## trigonal ordered Mg0.2Zn0.8O [#156], +1% [1-100] uniaxial strain
PBEsol results
hole mass (harmonic mean over directions): 0.702 m_e
energy relative to the unstrained cell: 0.411 meV/atom
uniaxial stress, positive in tension: 1.211 GPa

## hexagonal tungsten disulphide [#194], (0001) in-plane biaxial strain of +4.5%
GFN1-xTB (tight binding) results
energy relative to the unstrained cell: 47.21 meV/atom
mean in-plane stress, positive in tension: 9.211 GPa

## PbBiFeTiO6 [Imm2], +3% biaxial strain in the (001) plane
r²SCAN results
largest spin moment on one atom: 4.035 μB
energy relative to the unstrained cell: 11.48 meV/atom
mean in-plane stress, positive in tension: 4.538 GPa

## cubic perovskite yttrium monoaluminate [#221], under 5 GPa
SevenNet-0+D3(BJ) (machine-learned potential) results
volume: 9.8 Å³ per atom
experimental value: YAlO3 (P63/mmc) at ambient pressure: volume = 12.34 Å³/atom (diffraction)